Simulation summary

ScGaO3 in R3c by GGA-PBEsol => compression modulus 188 GPa
alpha-Ga2O3 in R-3c, (0001) surface, 4.5 Å film by RPBE+D3 => VBM depth below vacuum 6.1 eV
trigonal InAl2As2P in P3m1, #156, neutral In antisite on the P site (InP), 54-atom cell, from the pure elements by DFT-LDA (remark: doubtful: it includes the strain energy of another functional's geometry) => defect formation enthalpy ΔH_f 2.7 eV
CdB4Sn in Pmmm, Al substituting for Cd, 1 in 4 by GGA-PBEsol => mean density of states in a window of roughly ±0.4 eV centred on E_F 0.268 states/eV per atom
orthorhombic Ge2NCl in Pmn21, #31, two-dimensional (2D) nanosheet, 1 layer by HSE06@PBE => E_vac − E_CBM 4.3 eV
tetragonal TiNbCN in I-4m2, #119 by GGA-PBEsol => lattice parameter a 4.337 Å, unit cell dimension c 8.703 Å
B2 ScRu in Pm-3m, (110) surface, 11.2 Å film by GGA-PBEsol => mean density of states in a window of roughly ±0.2 eV centred on E_F 0.826 states/eV per atom
trigonal Ga2AlSb3 in P3m1, #156, substitutional Zn impurity at the Al site (ZnAl), 1 in 4 by PBE+D3 (remark: doubtful: it includes the strain energy of another functional's geometry) => substitutional energy 0.5 eV
orthorhombic TaTi3Si4 in Pmmm, #47, neutral O interstitial (O_i), 32-atom cell by GGA-PBE => mean density of states in a window of roughly ±0.4 eV centred on E_F 0.570 states/eV per atom
tetragonal Ti3Nb2N5 in I4/mmm, #139, (110)-oriented surface, 4.3 Å film by GGA-PBEsol => E_surf 1.4 J m⁻²
hexagonal ordered Mo0.5W0.5S2 in P-6m2, #187, substitutional Nb impurity at the W site (NbW), under +1.6% of biaxial strain in the (0001) plane, 1 in 4 by GFN1-xTB (tight binding) => theoretical maximum bandgap in the neighbourhood of the Fermi energy 0.828 eV, theoretical energy gap between occupied and unoccupied states 0.000 eV [measured: undoped Mo0.5W0.5S2 (alloy, P63/mmc): band gap 1.4 eV (photoluminescence at ambient conditions)]
tetragonal ordered Ba0.5Sr1.5AlNbO6 in I4mm, #107 by rSCAN (remark: doubtful) => harmonic average of the effective mass of holes over crystal directions 1.426 m_0
orthorhombic BAl2P2As in Imm2, #44, (100)-oriented surface, 3.7 Å film by r²SCAN => E_surf 0.8 J m⁻²
orthorhombic Ni2InSb in Pmn21, #31 by GGA-PBE => cell volume per atom 17 A^3/atom
tetragonal Cu2TlSe2 in I4/mmm, #139, (100)-oriented surface, 5.7 Å film by GGA-PBEsol => E_surf 0.4 J m⁻²
orthorhombic ordered Hf0.5Zr0.5O2 in Cmmm, #65, (010)-oriented surface, 13.8 Å film by WC (remark: doubtful: it includes the strain energy of another functional's geometry) => E_surf 1.1 J m⁻²